DFT results

r²SCAN+rVV10 gives orthorhombic Be$_3$CdSe$_4$ (Pna2$_1$, #33) an atomic volume of 19.3 Å³ per atom.
r²SCAN gives monoclinic Al$_2$N$_4$SnZn (Pc, #7) an atomic volume of 11.8 Å³ per atom.
r²SCAN gives monoclinic B$_5$V$_2$ (C2/m, #12) (spin-unpolarized) an atomic volume of 7.6 Å³ per atom.
r²SCAN predicts that orthorhombic AgAsS (Pnma, #62) has an atomic volume of 23.4 Å³ per atom.
r²SCAN+rVV10 gives RbNaSr3Ir8Si8 (I4mm) an atomic volume of 19.2 Å³ per atom.
r²SCAN+rVV10 gives Hg3Cd8MoAsTe8Se3 (P1) an atomic volume of 32.1 Å³ per atom.
In the lab, LiGaO2 (Pna21) shows a volume of 10.75 Å³/atom (diffraction). r²SCAN+rVV10 gives orthorhombic lithium gallate (Pbam, #55) an atomic volume of 10.6 Å³ per atom.
In the lab, MoO3 (P21/c) shows a volume of 13.18 Å³/atom (diffraction). r²SCAN+U+rVV10 gives beta′-molybdenum trioxide an atomic volume of 12.8 Å³ per atom.
Experiment gives NiCrO4 (Cmcm) a volume of 11.51 Å³/atom (diffraction). r²SCAN+U gives orthorhombic nickel chromate (Cmcm, #63) an atomic volume of 11.6 Å³ per atom.
r²SCAN+rVV10 predicts that tetragonal O$_8$PbSrW$_2$ (I$\bar{4}$, #82) has an atomic volume of 14.6 Å³ per atom.
r²SCAN predicts that monoclinic CaO$_8$SrU$_2$ (C2/m, #12) has an atomic volume of 13.2 Å³ per atom.
r²SCAN gives tetragonal Ag$_3$AuBi$_3$Cr$_{16}$KO$_{56}$ (I4, #79) an atomic volume of 15.0 Å³ per atom.
In experiments on BaIr2P2 (I4/mmm), the volume is 19.58 Å³/atom (diffraction). r²SCAN predicts that trigonal BaIr$_2$P$_2$ (P3$_2$21, #154) has an atomic volume of 19.6 Å³ per atom.
r²SCAN predicts that trigonal CN$_2$O$_2$Pr$_2$ (P$\bar{3}$m1, #164) has an atomic volume of 16.2 Å³ per atom.
r²SCAN predicts that monoclinic As$_6$Co$_{20}$Cs (Cm, #8) has an atomic volume of 15.8 Å³ per atom.
r²SCAN gives Y2ON (R-3m) an atomic volume of 14.2 Å³ per atom.
r²SCAN+rVV10 predicts that trigonal Ba$_7$BiCu$_2$ (P3m1, #156) has an atomic volume of 51.4 Å³ per atom.
r²SCAN predicts that tetragonal Ca$_2$Ru$_2$Ta (I4/mmm, #139) has an atomic volume of 21.3 Å³ per atom.
r²SCAN predicts that rhombohedral AsHf$_{12}$Li$_{24}$N$_{23}$ (R3, #146) has an atomic volume of 10.2 Å³ per atom.
r²SCAN gives rhombohedral Ba$_4$O$_6$Zr (R$\bar{3}$c, #167) an atomic volume of 18.4 Å³ per atom.
r²SCAN gives YCuO3 (C2/m) (no spin) an atomic volume of 12.2 Å³ per atom.
r²SCAN predicts that rhombohedral IrRu$_3$Te$_8$ (R$\bar{3}$, #148) has an atomic volume of 22.3 Å³ per atom.
r²SCAN gives monoclinic CsN$_{44}$NbSi$_{22}$TiVW$_8$ (Pm, #6) an atomic volume of 13.4 Å³ per atom.
r²SCANh predicts that monoclinic O$_{35}$STa$_{12}$Y$_4$ (Pm, #6) has an atomic volume of 12.4 Å³ per atom.
r²SCAN+rVV10 predicts that rhombohedral Al$_3$SiTe$_2$ (R3m, #160) has an atomic volume of 25.1 Å³ per atom.
r²SCAN predicts that Ru2GaGe (Fm-3m) has an atomic volume of 13.5 Å³ per atom.
r²SCAN+rVV10 predicts that monoclinic As$_4$GeLiSi$_3$ (Cm, #8) has an atomic volume of 24.3 Å³ per atom.
r²SCAN+U gives monoclinic Fe$_{11}$Li$_7$O$_{20}$ (C2/m, #12) an atomic volume of 9.7 Å³ per atom.
r²SCAN gives orthorhombic Ca$_2$Pd$_2$Sb (Fdd2, #43) an atomic volume of 23.1 Å³ per atom.
r²SCAN predicts that monoclinic AlAs$_2$Ca$_2$LiSe (P2/m, #10) has an atomic volume of 22.5 Å³ per atom.
Measurements on Ca3OSi (Pnma) find a volume of 20.98 Å³/atom (diffraction). HSE gives hexagonal Ca$_3$OSi (P6$_3$/mmc, #194) an atomic volume of 21.2 Å³ per atom.
r²SCAN gives trigonal Ca$_2$MnO$_3$ (P$\bar{3}$m1, #164) an atomic volume of 12.7 Å³ per atom.